Calculated properties

With r2SCAN+rVV10, we obtain for Be4LiRb3As4 (P-3m1) a shear modulus of 34 GPa and a Young's modulus of 81 GPa.

Calculations on monoclinic MnCuP$_{2}$Se$_{6}$ (C2) with r2SCAN+rVV10 yield a computed band gap of 0.00 eV.

Calculations on rhombohedral SnCsF$_{3}$ (R3m) with PBE yield a volume of 24.1 Å³ per atom. Experiment gives SnCsF3 (P21/c) a volume of 22.72 Å³/atom (296 K, diffraction).

With r2SCAN+rVV10, we obtain for CsTlHgF6 (P312) a net moment of 0.00 μB per atom.

With r2SCAN, we obtain for TlCrS2 (R-3m) a largest atomic moment of 2.83 μB, a magnetisation of 0.42 T, a size of the spin polarisation at Fermi level of 88 % and a lead of parallel spins over the best other order of 2 meV per magnetic atom. Experiment gives TlCrS2 (phase not stated) a saturation moment per atom of 0.497 μB (powder, 3 K).

With r2SCAN, we obtain for tetragonal TaLuO$_{4}$ (P4/nbm) an energy of formation of -3.29 eV per atom.

With r2SCAN, we obtain for triclinic Mo$_{3}$WO$_{8}$ (P1) a volume of 11.0 Å³ per atom.

Calculations on arsenopyrite-type RuSbTe with r2SCAN yield a volume of 22.3 Å³ per atom.

Calculations on monoclinic SeS (C2) with r2SCAN yield a volume of 28.3 Å³ per atom.

With r2SCAN+rVV10, we obtain for rhombohedral RbAsF$_{6}$ (R$\bar{3}$m) a net moment of 0.00 μB per atom.

With r2SCAN+D4, we obtain for W2TeSeS2 (Pmn21) an exfoliation energy of 23.3 meV/Å².

Calculations on Na3Co2O5 (C2) with r2SCAN+U yield a net moment of 0.00 μB per atom.

Calculations on orthorhombic Cs$_{4}$K$_{2}$O$_{6}$ (Immm) with HSE06 yield a computed least direct gap of 3.50 eV.

With HSE06, we obtain for trigonal Ta$_{2}$Sr$_{4}$O$_{9}$ (P$\bar{3}$m1) a net moment of 0.00 μB per atom.

Calculations on hexagonal KCs$_{2}$P (P6$_{3}$/mmc) with DD-RSH-CAM with spin-orbit coupling yield a computed band gap of 1.07 eV.

Calculations on trigonal HfZnS$_{3}$ (P3m1) with r2SCAN+rVV10 yield a net moment of 0.00 μB per atom.

Calculations on Ca3YMg4 (Im-3m) (no spin) with PBE yield a shear modulus of 15 GPa and a Young's modulus of 39 GPa.

With r2SCAN+rVV10, we obtain for defect chalcopyrite CdAl2Se4 (I-4) a density of 4.48 g/cm³, an energy above competing phases of -23 meV/atom and a cohesive energy of 3.76 eV/atom. In the lab, it shows a density of 4.54 g/cm³ (tetragonal, chalcopyrite type, calculated from X-ray cell).

Calculations on Y2PdPt5 (P4/mmm) with PBE yield an energy of formation of -0.97 eV per atom.

Calculations on tetragonal MnLiK$_{2}$F$_{6}$ (I4/mmm) with r2SCAN+U (remark: the magnetic order is undecided) yield a net moment of 0.40 μB per atom.

Calculations on Hg4CdO5 (Ama2) with r2SCAN+rVV10 yield an energy of formation of -0.61 eV per atom.

Calculations on orthorhombic Ga$_{2}$S$_{3}$ (Cmc2$_{1}$) with r2SCAN yield a volume of 20.8 Å³ per atom. In experiments on Ga2S3 (Cc), the volume is 21.34 Å³/atom (294 K, diffraction).

With PBE, we obtain for orthorhombic ScLiSiO$_{4}$ (Cmcm) a density of 3.19 g/cm³, an energy above competing phases of 33 meV/atom and a cohesive energy of 6.19 eV/atom.

With HSE06, we obtain for monoclinic Ga$_{2}$PtI$_{8}$ (C2/m) a computed band gap of 2.45 eV.

Calculations on hexagonal NiCo$_{4}$Mn (P$\bar{6}$) with r2SCAN yield a largest atomic moment of 3.34 μB, a magnetisation of 1.95 T, a size of the spin polarisation at Fermi level of 76 % and a lead of parallel spins over the best other order of 43 meV per magnetic atom.

With r2SCAN, we obtain for Na3BeAlSi2O8 (P21212) a net moment of 0.00 μB per atom.

Calculations on CePr2I2Br5 (I4/mmm) with r2SCAN+U (remark: 4f moments left out) yield a net moment of 0.00 μB per atom.

With r2SCAN, we obtain for rhombohedral CrMoB$_{4}$ (R$\bar{3}$m) (spin-paired calculation) a computed band gap of 0.00 eV.

With r2SCAN, we obtain for cubic TcBaO$_{3}$ (Pm$\bar{3}$m) a largest atomic moment of 1.49 μB, a magnetisation of 0.00 T and a lead of parallel spins over the best other order of -413 meV per magnetic atom.

Calculations on TiZn3Ga2 (P4/mmm) with r2SCAN yield a volume of 14.7 Å³ per atom.

Calculations on LaRuSi2 (P21/m) with r2SCAN yield a volume of 19.1 Å³ per atom.

With r2SCANh, we obtain for rhombohedral WZnMg$_{2}$O$_{6}$ (R3) a computed band gap of 4.30 eV.